DFT results

ZnSnP14 (space group Pnma, orthorhombic), ε_[010] = -3%, uniaxial; PBEsol; volume 19.1 Å³ per atom
FeCoPt5 (space group R3m), +1% uniaxial strain along [0001]; SevenNet-l3i5 (machine-learned potential); volume 14.5 Å³ per atom
HfCl4 (space group P2/c), -2% biaxial strain in the (001) plane; rev-vdW-DF2; volume 26.2 Å³ per atom [experiment: unstrained HfCl4 (P2/c): volume 27.35 Å³/atom (diffraction)]
Pb4Ge3Sn (space group Cmm2, orthorhombic), ε_biax = +2% in the (100) plane; PET-OMat-S (machine-learned potential) (remark: doubtful: it relaxed to a cell whose proportions differ from the given one's by over 8%); volume 35.2 Å³ per atom
In4Ga2AlAs7 (space group C2, monoclinic); MACE-MPA-0 (machine-learned potential); volume 27.0 Å³ per atom
Zr2MoGe2 (space group P4/mbm, tetragonal), ε_biax = +1% in the (100) plane; MACE-MPA-0 (machine-learned potential); volume 18.0 Å³ per atom
Be3CdHg3S7 (space group R3m, rhombohedral); PBEsol; volume 20.1 Å³ per atom
MnNi10 (space group C2/m, monoclinic), ε_[010] = +2.4%, uniaxial; SevenNet-0 (machine-learned potential); volume 10.9 Å³ per atom
Cu2ZnSiO2Se2 (space group Fmm2, orthorhombic), pressure: 8 GPa; PET-OMAD-S (machine-learned potential); volume 14.2 Å³ per atom
Cr6SnSi (space group R-3, rhombohedral); PBEsol; volume 12.3 Å³ per atom
V4Fe7RhSi4 (space group P-43m, cubic); r2SCAN (remark: doubtful); volume 11.3 Å³ per atom
double perovskite NaBa2O6I; SevenNet-l3i5 (machine-learned potential); volume 15.1 Å³ per atom
Ni2PSb2Cl (space group P21, monoclinic); PBEsol; volume 17.4 Å³ per atom
YBiO4 (space group I41/amd, tetragonal); r2SCAN; volume 15.6 Å³ per atom
PdGe3P4 (space group I-42m); r2SCAN; volume 20.0 Å³ per atom
SiF4 (space group I-43m, cubic), pressure: 2 GPa; HSE06+D3(BJ); volume 13.4 Å³ per atom
Ru3Co3Ni (space group I4mm, tetragonal), ε_biax = -1.5% in the (001) plane; PBEsol; volume 11.5 Å³ per atom
Eu2AgAuAs2 (space group P-6m2), +3% uniaxial strain along [1-100]; MACE-MPA-0 (machine-learned potential); volume 24.4 Å³ per atom
PbRuO3 (space group P21/m), at 4 GPa; MACE-MPA-0+D3(BJ) (machine-learned potential) (remark: doubtful: it relaxed to a cell whose proportions differ from the given one's by over 8%); volume 12.9 Å³ per atom
InCdGaF6 (space group P312, trigonal); PET-MAD-S 1.6 (machine-learned potential); volume 17.2 Å³ per atom
K2CdSi (space group Cmcm); r2SCAN; volume 33.1 Å³ per atom
YCoIn5 (space group P4/mmm), +0.8% uniaxial strain along [001]; LDA; volume 20.8 Å³ per atom
Ru2VO6 (space group Cmmm); r2SCAN; volume 10.1 Å³ per atom
Pd9Ni2Au (space group P4/mmm), at 9 GPa; r2SCAN (remark: doubtful); volume 14.0 Å³ per atom
Hg4Se3S (space group Cm, monoclinic); rev-vdW-DF2; volume 26.7 Å³ per atom
Hf2ZrSiO8 (space group Cmm2); MACE-MPA-0 (machine-learned potential); volume 11.6 Å³ per atom
ScAg2O4 (space group I41/a, tetragonal); MACE-MPA-0 (machine-learned potential); volume 11.8 Å³ per atom
BaPbI (space group R-3m); SevenNet-0+D3(BJ) (machine-learned potential); volume 44.4 Å³ per atom
CdHg4S2Se3 (space group Imm2, orthorhombic); PET-MAD-S 1.6 (machine-learned potential); volume 28.1 Å³ per atom
C7H6N4Te (space group P-1); r²SCAN+D3(BJ); volume 11.1 Å³ per atom
RuTi4Al5 (space group P4/mmm, tetragonal); PBEsol; volume 15.4 Å³ per atom
Ir2Sn2SeS (space group Pc), -1.2% biaxial strain in the (010) plane; PBEsol; volume 19.0 Å³ per atom